Computed values

formula & space group & system & expt. & method & remark & result \\
\hline
GaP (gallium(III) phosphide) & R-3m & - & GaP (F-43m): volume = 20.24 Å³/atom (diffraction) & GFN1-xTB (tight binding) & - & atomic volume 23.6 A^3/atom \\
PbI2 & - & sheet & - & LDA & - & ionization potential 6.37 eV \\
Cl10 Co1 Cs6 Zn1 & I-42m & P = 1.5 GPa & - & MACE-MPA-0 (machine-learned potential) & - & atomic volume 33.0 A^3/atom \\
Re1 S1 Se1 & R3m & - & - & PBE+D3(BJ) & - & ΔH_f -0.25 eV/atom \\
Cd1 Mg1 S4 Zn2 & P3m1 & biaxially strained by +1.5% in the (0001) plane, cell otherwise fixed & - & r²SCAN & - & calculated lowest direct band-gap energy E_dir 2.140 eV \\
Bi1 Nb1 O6 Pb2 & Pmm2 & in the unit cell of Ba2BiNbO6 & - & GGA-PBEsol & - & calculated E_g 1.28 eV \\
Ge1 Mg1 O6 Zn4 & P3m1 & - & - & GGA-PBEsol & - & electron effective mass m* 0.23 m_e \\
Ag7 Au2 Sn3 & Amm2 & - & - & GGA-PBEsol & doubtful & density of states within about 0.4 eV of the Fermi energy 0.283 states/eV per atom \\
Ga2 In2 S1 Se3 & - & two-dimensional crystal & - & HSE06@PBE & - & calculated E_g 2.57 eV \\
S1 Se1 Zn2 & Pmn21 & - & - & HSE06@PBE & - & calculated lowest direct band-gap energy E_dir 2.438 eV \\
Pt3 S1 Se7 Ti1 & Pm & P = 1 GPa & - & PBE+D3(BJ) & - & atomic volume 19.7 A^3/atom \\
Al3 La2 O9 Y1 & P-3m1 & uniaxially strained by +0.8% along [11-20] & - & r²SCAN & - & atomic volume 10.6 A^3/atom \\
magnetite (ferrosoferric oxide) & Fd-3m & uniaxially strained by +1.2% along [111] & unstrained Fe3O4 (inverse spinel, Fd-3m): saturation moment per atom = 0.586 μB (low temperature) & GGA-PBE & not the ground state & magnetic moment per atom 1.94 μ_B/atom \\
Br1 Hg2 P1 & R3m & - & - & RPBE & - & density of states within about 0.2 eV of the Fermi energy 0.119 states/eV per atom \\
SbI3 (antimony triiodide) & - & two-dimensional crystal & - & PW91 & - & ionization potential 6.12 eV \\
Al1 As1 In3 Sb3 & Pm & - & - & PET-OMat-S (machine-learned potential) & - & ΔH_f -0.13 eV/atom \\